Simulation summary

In experiments on unstrained HfS2 (1T layered, P-3m1), the band gap is 2.0 eV. Within GW (G0W0 from PBE), 1T-HfS2 [P-3m1] (under +3.38% shear between [1-100] and [0001]) is found to have a calculated band gap of 1.8 eV.

In experiments on unstrained ZnTe (F-43m), the electronic permittivity is 7.3 (optical dielectric constant). cubic ZnTe [F-43m] (+1.5% [110] uniaxial strain) was studied in DFT (PBE) (remark: doubtful), where its mean electronic relative permittivity equals 9.179.

A sheet of WS2 (isotropic in-plane strain of +3%) was studied in PET-MAD-S 1.6 (machine-learned potential), where its energy relative to the unstrained cell equals 32.70 meV/atom and its mean in-plane stress, positive in tension equals 5.571 N/m.

rhombohedral CuAlTi2O6 [R3] was studied in AM05 (remark: doubtful), where its hole mass (harmonic mean over directions) equals 4.137 m_e.